First-principles data

| Compound | Symmetry | System | experiment | Functional | Average volume per atom [Å³ per atom] |
|---|---|---|---|---|---|
| Ga4SnSb2Te | I-42m, #121 | at 8 GPa | - | LDA | 25 |
| TiAu2Al | P63/mmc, #194 | - | - | r²SCAN | 17 |
| ZrTiSe2Te2 | P3m1, #156 | [11-20] axis strained uniaxially by -0.5% | - | rVV10 | 27 |
| Nb2TaV3 | R-3m | - | - | HSE | 16 |
| WOI4 | P-1 | - | - | vdW-DF2 | 35 |
| La2Co3Ge | R-3m | - | - | GGA-PBEsol | 16 |
| V2TiWS8 | Pmm2, #25 | - | - | HSE06+D3(BJ) | 17 |
| SrZn2MgGa | I4mm, #107 | - | - | PET-MAD-S 1.6 (machine-learned potential) | 22 |
| Nb5Ag | Cmmm, #65 | - | - | optPBE-vdW | 18 |
| TiCuSi2 | P4/nmm, #129 | - | - | r²SCAN | 14 |
| YSH | P63/mmc, #194 | -1% equibiaxial strain in (11-20) | - | SCAN0 | 15 |
| NaBeAs | P63/mmc, #194 | - | volume 18.85 Å³/atom (diffraction) | AM05 | 19 |